Calculated properties

Within r2SCAN, O₆Sb₂Sn [C2/c] is found to have a calculated band gap Eg of 0.00 eV. Within PBEsol, AuV₄ [Fmmm] (constrained to the Ta₄Au lattice) is found to have a calculated band gap Eg of 0.00 eV. AlO₆Y₃ [R3̄] (at 9 gigapascals) was studied in r2SCAN, where its calculated band gap Eg equals 5.36 eV. Within r2SCAN, gamma-brass Au₉In₄ (+3% (001) biaxial strain, out-of-plane dimension fixed) is found to have a calculated band gap Eg of 0.00 eV. Within DD-PBE0, lanthanum yttriate (LaYO₃) [R3̄] ((112̄0)-plane biaxial strain: -0.75%) is found to have a calculated band gap Eg of 6.19 eV. As₃AuCa₂Cu₄ [P4̄m2] ((001)-plane biaxial strain: +2.4%) was studied in r2SCAN, where its calculated band gap Eg equals 0.00 eV. Cl₂HY [P6₃/mmc] (-0.5% uniaxial deformation along [11̄00]) was studied in HSE06+D3(BJ), where its calculated band gap Eg equals 5.35 eV. WTi2IrO8 [Cmm2] (+0.75% uniaxial strain along [001]) was studied in PBEsol, where its calculated band gap Eg equals 0.00 eV. CrMn₂Te₆ [C2/m] (constrained to the V₂CrTe₆ lattice) was studied in HSE06, where its calculated band gap Eg equals 0.00 eV. Within HSE06, Co₆PdPtSi₄ [Pm] is found to have a calculated band gap Eg of 0.00 eV. Within HSE06, RuS₄Sr₂ [I4/mmm] (at 1 gigapascals) is found to have a calculated band gap Eg of 0.00 eV. In the lab, Al2O3 (phase not stated) at ambient pressure shows a band gap of 8.8 eV. Within HSE06, CaIrO3-type Al2O3 [Cmcm] (at 1.5 GPa) is found to have a calculated band gap Eg of 6.61 eV. ordered Ba₀.₅Sr₀.₅RuO₃ [P6₃/mmc] was studied in r2SCAN, where its calculated band gap Eg equals 0.00 eV. P₂Sn [Pa3̄] was studied in HSEsol, where its calculated band gap Eg equals 0.00 eV. Within HISS, Ti3Pd2PtIn3 [P-62m] (+3.6% uniaxial strain along [0001]) is found to have a calculated band gap Eg of 0.00 eV. As measured, unstrained PdSe2 (Pbca) has a band gap of 0.4 eV (thermal gap). 1T-palladium diselenide (-1.2% uniaxial deformation along [0001]) was studied in HSE06, where its calculated band gap Eg equals 0.00 eV. Within optPBE-vdW, Ag₂GeHgOSTe₂ [P1] ((001)-plane biaxial strain: +1%) is found to have a calculated band gap Eg of 0.00 eV. Within HSE12s, MgIr2Sn2 [P4/nmm] is found to have a calculated band gap Eg of 0.00 eV. C₂₆H₁₀F₄S₄ [P2₁/c] (at 2 gigapascals) was studied in rVV10, where its calculated band gap Eg equals 1.80 eV. Within HSE12s, Co₃Fe₂MnNi₂ [P4̄m2] (constrained to the MnCo₃Pt₂Ni₂ lattice) is found to have a calculated band gap Eg of 0.00 eV. Within HISS, Au₄FeGa₂Mn [P4/mmm] is found to have a calculated band gap Eg of 0.00 eV. Experiment gives unstrained TaSe2 (2H, P63/mmc) a band gap of 0 eV (a metal, no gap). Within HSEsol, 6R-tantalum(IV) selenide (+1% (0001) biaxial strain, out-of-plane dimension fixed) is found to have a calculated band gap Eg of 0.00 eV. ordered Hg₀.₅Cd₀.₅S₀.₅Te₀.₅ [R3m] ((0001)-plane biaxial strain: -2%) was studied in r2SCAN, where its calculated band gap Eg equals 0.00 eV. Within HSE06+D3, IBr3 [P-1] is found to have a calculated band gap Eg of 2.27 eV. CoInRh₂ [I4/mmm] was studied in AM05, where its calculated band gap Eg equals 0.00 eV. BC₂Sc₂Ta₂ [P1] (constrained to the Sc₂Mo₂BC₂ lattice) was studied in vdW-DF-cx, where its calculated band gap Eg equals 0.00 eV. Sr2CdZnO2Se2 [P3m1] (on the lattice of Sr2CdZnO2S2) was studied in r2SCAN, where its calculated band gap Eg equals 2.30 eV. Measurements on MgTe (F-43m) find a band gap of 3.6 eV. NiAs-type magnesium telluride was studied in M06, where its calculated band gap Eg equals 2.08 eV. CdLi₂S₂Se₂Si [Fmm2] was studied in r2SCAN, where its calculated band gap Eg equals 2.37 eV. When unstrained ZnO (P63mc) is measured, the band gap is 3.35 eV (300 K). B4 zinc(II) oxide ([112̄0], [11̄00] shear strain component = +2.25%) was studied in HSE06, where its calculated band gap Eg equals 2.45 eV. Within PBE0, C₆H₁₀Br₂N₂Pt [P2₁/c] is found to have a calculated band gap Eg of 4.73 eV. In the lab, unstrained Cu2CdGeS4 (wurtz-stannite, Pmn21) shows a band gap of 2.0 eV (300 K, average or recommended value). Within PBEsol, wurtzite-stannite copper cadmium germanium sulfide ((010)-plane biaxial strain: -1%) is found to have a calculated band gap Eg of 0.50 eV.